Computed values

formula & symmetry & system & functional & remark & result & experiment \\
\hline
Ga2BAs3 & P3m1 & -1% biaxial strain in the (0001) plane & PBE & without LO-TO splitting & highest zone-center phonon 609 cm⁻¹ & - \\
corundum-type titanium(III) oxide & R$\bar{3}$c, rhombohedral & - & PBEsol & - & volume 10.2 Å³ per atom & volume = 10.53 Å³/atom (diffraction) \\
AgSb & Cmcm, orthorhombic & - & LDA & - & volume 21.3 Å³ per atom & - \\
orthorhombic TiNiSi & - & -1% biaxial strain in the (010) plane & PBEsol & - & computed band gap 0.00 eV & - \\